Computed values

Cs2AgCrCl6 [R-3m] | DFT (r2SCAN) | calculated minimum direct band gap: 1.99 eV
K3SbSe3 [R3m] | hybrid DFT (HSE06) | calculated minimum direct band gap: 2.99 eV | density: 3.24 g/cm3 | energy above the convex hull of competing phases: 57 meV per atom
lead bromide [P21/m] | HSEsol | calculated minimum direct band gap: 3.74 eV | density: 6.19 g/cm3; vs observed: PbBr2 (Pnma): optical gap = 3.93 eV (8 K, two-photon excitation spectroscopy); PbBr2 (orthorhombic, Pnma): density = 6.69 g/cm³ (298 K)
arsenic triselenide [C2] | hybrid DFT (HSE06) | calculated minimum direct band gap: 1.47 eV; vs observed: As2Se3 (phase not stated): smallest direct gap = 2.2 eV (single crystal, optical absorption and photoconduction)